DFT results

1. Ag₂Te [F-43m], 0.5 GPa: revPBE (remark: doubtful: the average over energy may be far from the value at the Fermi level itself, and can even change the other way) density of states within about 0.2 eV of the Fermi level 0.099 states/eV per atom
2. SnCd₂Se₃ [I4/mmm]: PET-OMAD-S (machine-learned potential) volume 23.6 Å³/atom
3. rutile GeO2 [P42/mnm]: PBE volume 9.8 Å³/atom [experiment: volume 9.26 Å³/atom (diffraction)]
4. zinc-blende InP [F-43m]: GFN1-xTB (tight binding) Vickers hardness (empirical estimate) 3.931 GPa, longitudinal speed of sound in a polycrystal 4.756 km/s, transverse speed of sound in a polycrystal 2.394 km/s, elastic Debye temperature 267.6 K [experiment: Knoop hardness 5.4 GPa, longitudinal speed of sound 5.16 km/s, transverse speed of sound 3.103 km/s (zincblende, 300 K, one of two shear modes), Debye temperature 420 K]
5. cubic Pb₂ScNbO₆: PBE+rVV10L (remark: doubtful: it includes the strain energy of another functional's geometry) formation energy -2.37 eV/atom
6. Ga₂Al₂N₂AsP [P2], +1% biaxial strain parallel to (001): r2SCAN lattice constant a 5.033 Å, lattice constant b 5.036 Å, lattice constant c 4.973 Å, density 4.313 g/cm³, mean distance to the nearest neighbour 2.090 Å, shortest distance from P to its first shell of neighbours 2.305 Å
7. Sn [Fd-3m], at 8 GPa: GFN1-xTB (tight binding) shear modulus (Hill average) 9.09 GPa, Young's modulus (Hill average) 26.41 GPa, elastic constant C11 102.2 GPa, elastic constant C12 87.40 GPa, elastic constant C44 10.43 GPa [experiment: Sn (Fd-3m) at ambient pressure: C11 69 GPa (semiconducting form), C12 29.3 GPa (semiconducting form); Sn (I41/amd) at ambient pressure: shear modulus 18.4 GPa (cast), Young's modulus 49.9 GPa (cast); Sn (gray tin, Fd-3m) at ambient pressure: C44 36.2 GPa]
8. Hf₂Cd [I4/mmm]: SevenNet-l3i5 (machine-learned potential) (remark: without LO-TO splitting) highest zone-center phonon 135 cm-1
9. BaCaZr2O6 [P4/mmm]: HSE06@PBE calculated band gap 5.11 eV
10. Y₂SSe₂ [P-6m2]: PBEsol electron effective mass 0.86 m_e
11. Fe5Co6Pt2Ni [P4mm]: EAM (force field) elastic constant C44 126.0 GPa
12. hexagonal Ni₂In: PBE formation energy -0.03 eV/atom
13. antiperovskite MgCo3C [Pm-3m]: PBE volume 10.7 Å³/atom
14. ordered Al₀.₅In₀.₅N [P-4m2]: PBE density 5.365 g/cm³, mean distance to the nearest neighbour 1.993 Å, lattice constant a 3.323 Å, lattice constant c 4.759 Å, mean distance from the Al site to its 4 nearest neighbours 1.936 Å
15. TiPt₂S₂Se₄, free-standing 2D crystal, uniaxial strain of +2% parallel to the shortest primitive vector: GFN1-xTB (tight binding) calculated smallest direct gap 0.562 eV
16. SnO₂ [P6₂22]: HSE06 calculated band gap 3.71 eV [experiment: SnO2 (phase not stated): band gap 3.6 eV (bulk, approximate)]
17. ordered GaP₀.₂₅As₀.₇₅ [Cm]: HSE06 calculated smallest direct gap 1.575 eV [experiment: GaP0.25As0.75 (alloy, F-43m): band gap 1.72 eV (film, photoluminescence)]
18. TiMo [Cmmm], [100], [010] shear strain component = +3.38%: EAM (force field) (remark: doubtful: it relaxed to a cell whose proportions differ from the given one's by over 8%) energy relative to the unstrained cell 5.505 meV/atom, shear stress 3.166 GPa
19. K₂AgF₄ [I4/mmm], (110) in-plane biaxial strain of +1.5%, no out-of-plane cell relaxation: PET-MAD-S 1.6 (machine-learned potential) energy relative to the unstrained cell 2.453 meV/atom, mean in-plane stress, positive in tension 1.424 GPa
20. Al₂WHfN₄ [P3m1]: r2SCAN density of states within about 0.4 eV of the Fermi level 0.234 states/eV per atom
21. CsRbVF₅ [Cmcm]: PBE+U formation energy -3.13 eV/atom
22. rock-salt LaAs [Fm-3m]: PBE+D3(BJ) bulk modulus 70 GPa [experiment: bulk modulus 92 GPa]
23. CSi₅N₈ [I-4]: PET-OMat-S+D3(BJ) (machine-learned potential) (remark: without LO-TO splitting) highest zone-center phonon 993 cm-1
24. PtCdIn₈ [C222], using the NiCdIn₈ cell parameters: PBEsol mean distance to the nearest neighbour 2.757 Å, mean distance from the Pt site to its 8 nearest neighbours 2.743 Å